Computed values

According to PBE, cubic K3PBr6 [No. 225] (at 1 GPa) has a cell length a of 11.15 angstrom, a ρ of 3.004 g/cm³ and an average nearest-neighbour interatomic distance of 2.881 angstrom.
At the PBE level, tetragonal LuYSc2O6 (lutetium yttrium scandium oxide) [No. 123] (remark: doubtful) shows a m_h* (harmonic average over directions) of 0.949 m₀.
According to PBE, rhombohedral Al-Ru compound AlRu [No. 166] has a computed E_g of 0.0 eV. In experiments on AlRu (Pm-3m), the band gap is 0 eV (metallic, no gap).
At the PBEsol level, tetragonal In2Al5As7 (indium aluminum arsenide) [No. 119] (-3% biaxial strain in the (110) plane) shows an electron effective mass of 0.27 m₀.
According to PBE0@PBE, orthorhombic Mg2H2GeO5 [No. 44] (+4.5% shear strain between [010] and [001]) (remark: doubtful: the cell may not be fully relaxed) has a computed direct band gap of 6.522 eV.
At the PBE level, rhombohedral Ga2AlN3 (gallium aluminum nitride) [No. 146] (+2.4% biaxial strain in the (0001) plane) shows a cell length a of 5.653 angstrom, a c of 15.36 angstrom, a ρ of 4.887 g/cm³, an average nearest-neighbour interatomic distance of 1.949 angstrom, a minimum first-shell distance around Ga of 1.969 angstrom and a longest Ga–neighbour distance in the first coordination sphere of 2.016 angstrom.
At the MACE-MPA-0 (machine-learned potential) level, triclinic Na2H6SeSO10 [No. 1] shows a ΔE_f of -1.4 eV atom⁻¹.
At the r2SCAN+D3(BJ) level, Ag3Cu3AlSn [Pm] (+3.6% biaxial strain in the (001) plane) shows a DOS near E_F (about ±0.2 eV) of 0.276 states/eV per atom.
At the PBE+D3(BJ) level, a sheet of Bi2Sb4Se6Te3 shows a conduction band minimum below the vacuum level of 4.8 eV.
At the r²SCAN level, hexagonal VTaSe4 (vanadium tantalum selenide) [No. 187] (-1.6% biaxial strain in the (0001) plane) shows a DOS near E_F (about ±0.2 eV) of 0.443 states/eV per atom, a spin polarization P close to the Fermi level of 2.25 % and a highest spin moment of any atom of 1.097 Bohr magnetons.
At the GLLB-SC level, ilmenite-type lithium tantalate [No. 148] shows a computed direct band gap of 7.109 eV. Experiment gives LiTaO3 (R3c) a smallest direct gap of 4.9 eV (298 K).
According to PBEsol, rhombohedral La-Pd-Cu compound LaPdCu4 [No. 160] (at 9 GPa) has a change in cell volume of -6.511 %.
At the PBE level, cubic Ni-Mn-In compound Ni2MnIn [No. 225] shows a net magnetization of 1.1 μB/atom. Experiment gives it a saturation moment per atom of 1.1 μB.
At the PBE level, tetragonal CuCoO2 (copper cobalt oxide) [No. 123] (remark: not the ground state) shows a V/N of 10 Å³ per atom. In the lab, CuCoO2 (R-3m) shows a volume of 10.05 Å³/atom (diffraction).
According to MACE-MPA-0+D3(BJ) (machine-learned potential), GaAlAs2 [Cm] (+0.8% uniaxial strain along [100]) has a V/N of 23 Å³ per atom.
At the LDA level, rhombohedral Ti-Mo-Co compound Ti3Mo3Co7 [No. 160] (-0.75% biaxial strain in the (11-20) plane) shows a DOS near E_F (about ±0.4 eV) of 1.364 states/eV per atom.
According to PBE, hexagonal Mg-Au compound Mg3Au [No. 194] (+1.6% biaxial strain in the (0001) plane, other dimensions held) has a DOS near E_F (about ±0.2 eV) of 0.321 states/eV per atom, an E_strained − E_unstrained of 4.828 meV atom⁻¹ and a direction-averaged in-plane stress σ_ip (positive for tension) of 2.258 GPa.
At the HSE06@PBE level, orthorhombic CaCdAsCl [No. 25] (at 1 GPa) shows a computed direct band gap of 0.645 eV.
At the WC level, Zn2Mn3O8 [C2/m] shows a ΔE_f of -1.9 eV atom⁻¹.
According to rigid-ion Morse (force field), rhombohedral MgZn5O6 (magnesium zinc oxide) [No. 146] has a minimum optical phonon frequency ω_min at the Γ point (imaginary modes negative) of 115.2 cm-1.
At the PBEsol level, tetragonal C3Si [No. 115] shows a V/N of 8 Å³ per atom.
According to PBEsol, monoclinic PtPdSi2 (platinum palladium silicide) [No. 11] has a minimum first-shell distance around Si of 2.421 angstrom and a longest Si–neighbour distance in the first coordination sphere of 2.829 angstrom.
At the PET-MAD-S 1.6 (machine-learned potential) level, orthorhombic NaLiB2H8 [No. 38] shows a minimum optical phonon frequency ω_min at the Γ point (imaginary modes negative) of -138.2 cm-1.
At the LDA level, titanium dioxide(B) (+3.6% uniaxial strain along [010], other dimensions held) shows an electron effective mass of 2.31 m₀. In the lab, unstrained TiO2 (anatase, I41/amd) shows an electron mass of 1 m_e (single crystal).
At the SevenNet-l3i5 (machine-learned potential) level, rhombohedral cesium germanium chloride (-1.5% biaxial strain in the (0001) plane) shows a V/N of 34 Å³ per atom.
According to r²SCAN, monoclinic Ti3NiSi4 (titanium nickel silicide) [No. 6] (+0.75% uniaxial strain along [001]) has a DOS near E_F (about ±0.2 eV) of 0.540 states/eV per atom.
According to PET-OMat-S (machine-learned potential), monoclinic Nb3Si3C5 [No. 8] has a V/N of 11 Å³ per atom.
At the r²SCAN level, NbMoO4 [C2/m] shows a DOS near E_F (about ±0.4 eV) of 0.278 states/eV per atom.
At the BLYP level, Bi2IrCoO6 [P4mm] shows a DOS near E_F (about ±0.2 eV) of 0.526 states/eV per atom, a spin polarization P close to the Fermi level of -43.94 % and a highest spin moment of any atom of 1.040 Bohr magnetons.
According to PBEsol, trigonal Nb-Al compound NbAl5 [No. 164] (remark: without LO-TO splitting) has an ω_max(Γ) of 362 cm-1.
At the PBE level, monoclinic MgZn3O4 (magnesium zinc oxide) [No. 6] shows a cell length a of 5.261 angstrom, a cell length b of 3.292 angstrom, a c of 5.678 angstrom, a ρ of 4.803 g/cm³, an average nearest-neighbour interatomic distance of 1.993 angstrom and an angle β between the conventional lattice vectors a and c of 90.00 deg.
According to PET-OMAD-S (machine-learned potential), Ga4P3As [Cm] (+1.5% uniaxial strain along [010]) has a V/N of 21 Å³ per atom.